DFT results

formula	symmetry	system	functional	cell volume per atom [Å^3/atom]	experiment
cubic SrEuAuAs	F4̄3m	-	PBE	27.0	-
orthorhombic Li₂MnBr₄	Cmmm	-	r²SCAN+U	23.9	-
La2MgTiO6	P21/c	-	PBE	12.5	volume 12.10 Å³/atom (diffraction)
triclinic FeO	P1̄	-	r²SCAN+U	10.4	FeO (R-3m): volume 10.05 Å³/atom (10 K, diffraction)
rhombohedral Pb₂Sn₃Te₅	R3m	-	r²SCAN	33.7	-
KCoNiAs2	I-4m2	-	r²SCAN	19.8	-
Ca2Y2Fe3O9	P1	-	r²SCAN	12.1	-
monoclinic CoRhGe₂	P2₁/m	spin polarization neglected	r²SCAN	14.0	-
Sr3YbNiO6	C2/c	-	r²SCAN+U	13.8	-
tetragonal K₂MgSi₂O₆	I4̄2m	-	r²SCAN	19.8	-
monoclinic NaPbNbTcO₆	Cm	-	r²SCAN	12.3	-
NiPS	P21/c	-	r²SCAN	15.5	NiPS (P213): volume 14.16 Å³/atom (diffraction)